Computed values

DFT (PBE) gives tetragonal hafnium silicate (space group I41/amd, no. 141) (remark: doubtful: it includes the strain energy of another functional's geometry) a formation enthalpy of -3.09 eV atom⁻¹. When HfSiO4 (I41/amd) is measured, the formation enthalpy is -2050.6 kJ/mol, or -3.5422 eV/atom (hafnon (zircon structure), 298 K, drop solution calorimetry).

vdW-DF gives neutral Ge on the Te site (site 6 of 7) in trigonal GeBiSb3Te7 (space group P3m1, no. 156) (simulation box of 36 atoms) a calculated largest gap near EF of 0.218 eV and a calculated HOMO-LUMO gap of 0.000 eV.

RPBE gives a (001) slab of iron (t ≈ 7 Å, outermost Fe atoms replaced with Mn) a net magnetic moment μ of 2.81 μ_B/atom.

DFT (PBE) predicts that monoclinic PtPdTe2(001) surface (space group C2/m, no. 12) (d_slab = 13.6 Å) has a ⟨dNN⟩ of 2.593 Å, a film thickness (nucleus to nucleus) of 14.15 Å and a shortest interatomic distance of 2.564 Å.

DFT (PBE) predicts that ferroelectric lithium niobate(11-20) surface (d_slab = 5.2 Å) has an E_vac − E_VBM of 6.32 eV.

DFT (PBEsol) predicts that trigonal InScYN3 (space group P3m1, no. 156) has a formation enthalpy of -1.21 eV atom⁻¹.

DFT-LDA gives N substituting for O (6-fold site) in Sr2ZrSnO6 (space group I4/m) (16.7% N) (remark: doubtful: the cell's symmetry or starting geometry may have kept it from a lower structure) a calculated HOMO-LUMO gap of 0.000 eV.

DFT-LDA gives orthorhombic ReW2(001) surface (space group Fmmm, no. 69) (d_slab = 19.8 Å) a ⟨dNN⟩ of 2.657 Å, a film thickness (nucleus to nucleus) of 17.45 Å and a shortest interatomic distance of 2.619 Å.

GFN1-xTB (tight binding) predicts that trigonal ordered In0.5Al0.5P (space group P3m1, no. 156) has an average volume per atom of 23.8 Å^3/atom.

DFT (PBE) gives a P atom occupying a S lattice site in a sheet of tungsten disulfide (1 of 24 replaced) (remark: doubtful) a ΔE_sub of 1.90 eV.

revPBE+D3(BJ) predicts that rhombohedral LuLaCO(11-20) surface (space group R3m, no. 160) (d_slab = 3.6 Å) has a CBM depth below vacuum of 1.70 eV.

DFT-LDA gives a 2D sheet of orthorhombic germanium selenide (3 layers thick) an E_vac − E_VBM of 4.78 eV. As measured, GeSe (orthorhombic layered, Pnma) has an ionisation energy of 5.48 eV (XPS).

HSEsol gives baddeleyite-type titanium dioxide(100) surface (space group P21/c, no. 14) (d_slab = 4.7 Å) a calculated lowest direct bandgap of 4.021 eV. Measurements on bulk TiO2 (anatase, I41/amd) find a smallest direct gap of 3.5 eV.

PET-OMat-S (machine-learned potential) gives a neutral B vacancy in MgB2TiO6 (space group R-3) (40-atom cell, from the pure elements) a defect formation enthalpy ΔHf of 9.85 eV.

SevenNet-l3i5 (machine-learned potential) gives Y2Sc6AlGaN10 (space group P1) an average volume per atom of 11.9 Å^3/atom.

DFT (PBEsol) predicts that the (10-10) surface of CdS (space group P63mc) (3.6 Å film) has a CBM depth below vacuum of 4.03 eV. As measured, CdS (wurtzite, P63mc) has an electron affinity of 4.73 eV.

DFT (PBEsol) gives neutral interstitial Te in tetragonal LiKTe (space group P4/nmm, no. 129) ((001) biaxial strain ε = +1.5%, 24-atom cell, relative to the pure elements) a defect formation enthalpy ΔHf of 1.48 eV.

HSE06@PBE predicts that ZrPtS4 (space group P2/m) has a calculated band gap Eg of 1.37 eV.

DFT-LDA predicts that monoclinic GeSi2N4 (space group P21/m, no. 11) has a calculated band gap Eg of 3.43 eV.

DFT (PBEsol) predicts that tetragonal Ga4Na(100) surface (space group I4/mmm, no. 139) (d_slab = 4.2 Å) has a surface energy γ of 0.66 J/m^2.

r2SCAN meta-GGA gives MoP (space group P3m1) an a of 3.236 Å and a unit cell dimension c of 3.183 Å.

DFT (PBE) predicts that a neutral missing Sb atom in trigonal ScGe2SbTe5 (space group P3m1, no. 156) (36-site supercell, all Δμ = 0 relative to the elemental phases) (remark: doubtful: it includes the strain energy of another functional's geometry) has a defect formation enthalpy ΔHf of 1.26 eV.

DFT (PBEsol) gives rhombohedral Ga4AlSc3O12 (space group R3, no. 146) (remark: doubtful) an orientationally averaged effective hole mass (harmonic average) of 2.124 m0.

r2SCAN meta-GGA gives the (010) surface of Ru4CoNiAl6 (space group Cmmm) (6.2 Å film) (remark: doubtful: it includes the strain energy of another functional's geometry) a surface energy γ of 2.36 J/m^2.

DFT (PBEsol) predicts that neutral Pt on the Al site in tetragonal AlPt5P (space group P4/mmm, no. 123) (simulation box of 28 atoms) has an avg. 1NN radial relaxation around the defect (+ outward, − inward) of 0.024 Å and a greatest distance moved by any host atom of 0.075 Å.

DFT (PBE) gives neutral Si on the C site in tetragonal ordered Ge0.5Si0.5C (space group P-4m2, no. 115) (32-site supercell, all Δμ = 0 relative to the elemental phases) a defect formation enthalpy ΔHf of 3.00 eV.

DFT (PBE) gives a (010) slab of ordered NiGe0.5Si0.5 (about 12 Å thick, orientation given in the ordered crystal's axes, with titanium in place of the outermost germanium) a vacuum work function of 4.11 eV.

EAM (force field) gives NiAl7 (space group P-6m2) (remark: doubtful: it relaxed to a cell whose proportions differ from the given one's by over 8%) a lowest optical-branch frequency at the BZ center (negative for an imaginary mode) of 41.70 cm⁻¹.

DFT (PBEsol) gives orthorhombic PdTiSi2(010) surface (space group Pmc21, no. 26) (d_slab = 4.8 Å) a ⟨dNN⟩ of 2.412 Å, a film thickness (nucleus to nucleus) of 3.966 Å and a shortest interatomic distance of 2.352 Å.

PBE+D3(BJ) predicts that a 2D sheet of hexagonal niobium diselenide (space group P63/mmc, no. 194) (3 layers thick) has a ⟨dNN⟩ of 2.596 Å, a height difference Δz between the highest and lowest atoms of 16.05 Å and an average layer spacing d_avg of 6.336 Å.

PBEsol+D3 gives rhombohedral ZnSnSe2 (space group R3m, no. 160) an average volume per atom of 25.9 Å^3/atom.

DFT (PBEsol) predicts that monoclinic trinickel tetraselenide has an average volume per atom of 16.0 Å^3/atom. When it is measured, the volume is 16.79 Å³/atom (diffraction).